Simulation summary

[revPBE] FeSnAs (Pmn2₁, orthorhombic), (100)-oriented surface, 4.5 Å film (remark: doubtful): calculated energy band gap = 0.00 eV
[DFT (PBEsol)] CoPdPt₂Ge₂Si₂ (I4mm, tetragonal): calculated energy band gap = 0.00 eV
[HSEsol] ordered Zr₀.₅Ti₀.₅O₂ (P2₁/m, monoclinic): calculated energy band gap = 5.05 eV; vs experiment: Zr0.5Ti0.5O2 (alloy, Pbcn): band gap 3.65 eV (diffuse reflectance at room temperature)
[WC] PtCoO2 (R-3m), (11-20) surface, 4.3 Å film: calculated energy band gap = 0.00 eV; vs experiment: bulk PtCoO2 (delafossite 3R, R-3m): band gap 0 eV (metallic, no gap)
[HSE06@PBE] SrCaGe (Pnma, orthorhombic), (001)-oriented surface, 9.2 Å film: calculated energy band gap = 0.43 eV
[r2SCAN meta-GGA] Sr, (10-10) film, about 11 Å thick: calculated energy band gap = 0.00 eV
[HSE06@PBE] CaPbTe2, (11-20) film, about 9 Å thick ({110} on the underlying cubic axes): calculated energy band gap = 1.97 eV
[r2SCAN+D3(BJ)-ATM] Ru₂Pt (Immm, orthorhombic), (001)-oriented surface, 12.4 Å film: calculated energy band gap = 0.00 eV
[DFT (PBEsol)] β-InGaO₃: calculated energy band gap = 1.60 eV; vs experiment: band gap 3.3 eV (β-Ga2O3 type, approximate)
[DFT (PBE)] carborundum (SiC) (P6₃/mmc, hexagonal), (112̄0)-oriented surface, 5.7 Å film: calculated energy band gap = 0.00 eV; vs experiment: bulk SiC (phase not stated): band gap 2.86 eV (298 K, one of two polymorphs)
[PBE0@PBE] wurtzite AlAs (P63mc): calculated energy band gap = 3.05 eV; vs experiment: AlAs (F-43m): band gap 2.15 eV (300 K)
[HSE06@PBE] BaSnS₂, slab cut parallel to the (010) plane, about 12 Å thick, with Pb for the outermost Ba: calculated energy band gap = 2.39 eV
[r2SCAN+rVV10] AgIn, slab cut parallel to the (100) plane, about 7 Å thick (on the ordered crystal's own axes): calculated energy band gap = 0.00 eV
[DFT (PBEsol)] Zr₂AlN₃ (I4/mmm, tetragonal), (001)-oriented surface, 6.7 Å film: calculated energy band gap = 0.00 eV
[HSE06@PBE] ordered AgCl₀.₅Br₀.₅ (R3̄m, rhombohedral), (112̄0)-oriented surface, 6.1 Å film: calculated energy band gap = 2.15 eV
[HSE06@PBE] CuPt-ordered Al₀.₅Ga₀.₅As (R3m, rhombohedral), (112̄0)-oriented surface, 8.1 Å film: calculated energy band gap = 1.74 eV
[PBE0@PBE] Na₂ReI₆ (R3̄, rhombohedral), two-dimensional (2D) nanosheet, 2 layers: calculated energy band gap = 3.00 eV
[r2SCAN+D3(BJ)] 2H-stannic sulfide (P3̄m1, trigonal), two-dimensional (2D) nanosheet, 2 layers: calculated energy band gap = 1.84 eV; vs experiment: SnS2 (P-3m1): band gap 2.27 eV (monolayer)
[DFT-LDA] beta-trisilicon tetranitride (P6₃/m, hexagonal): calculated energy band gap = 4.08 eV; vs experiment: Si3N4 (amorphous): band gap 5.0 eV (approximate value)
[HSE06 hybrid DFT] GeSb₂S₂Te₂ (R3m, rhombohedral), two-dimensional (2D) nanosheet, 1 layer: calculated energy band gap = 1.17 eV
[PBEsol+U] MgCdZn₂Sn₂O₈ (C2/m, monoclinic): calculated energy band gap = 0.55 eV
[HSE06 hybrid DFT] zinc-blende aluminum monophosphide (F4̄3m, cubic), (110)-oriented surface, 11.6 Å film: calculated energy band gap = 1.93 eV; vs experiment: bulk AlP (zincblende, F-43m): band gap 2.41 eV (300 K, indirect)
[vdW-DF-C09] NiFe (C2/m): calculated energy band gap = 0.00 eV
[DFT (PBE)] CoCu (P2/m, monoclinic), (001)-oriented surface, 22.3 Å film: calculated energy band gap = 0.00 eV